Calculated properties

YGaTe₃ (Ama2, No. 40)
functional: r2SCAN+rVV10
wavenumber shift per unit pressure of the highest-lying mode: 4.2 cm-1/GPa
Gruneisen parameter of the highest phonon mode: 0.31
minimum of −∂ln ωi/∂ln V over modes with ωi ≥ 50 cm-1: -0.4
modulus of volume elasticity: 17 GPa

BiCuOSe (P4/nmm)
functional: r2SCAN
wavenumber shift per unit pressure of the highest-lying mode: 5.6 cm-1/GPa
Gruneisen parameter of the highest phonon mode: 1.13
minimum of −∂ln ωi/∂ln V over modes with ωi ≥ 50 cm-1: 0.9
modulus of volume elasticity: 85 GPa
experiment: bulk modulus = 83 GPa (powder, synchrotron XRD in diamond anvil cell)

BaIn₄ (I4/mmm, No. 139)
functional: r2SCAN
remark: In frozen waves, with the same functional and other k-points, the mode nearest to the one at 1i cm⁻¹ lies at 10, so that frequency is doubtful
wavenumber shift per unit pressure of the highest-lying mode: 8.4 cm-1/GPa
Gruneisen parameter of the highest phonon mode: 2.00
minimum of −∂ln ωi/∂ln V over modes with ωi ≥ 50 cm-1: 1.2
modulus of volume elasticity: 40 GPa

La₂Pd₂O₇ (Fd-3m, No. 227)
functional: r2SCAN
wavenumber shift per unit pressure of the highest-lying mode: 6.3 cm-1/GPa
Gruneisen parameter of the highest phonon mode: 1.95
minimum of −∂ln ωi/∂ln V over modes with ωi ≥ 50 cm-1: 0.4
modulus of volume elasticity: 178 GPa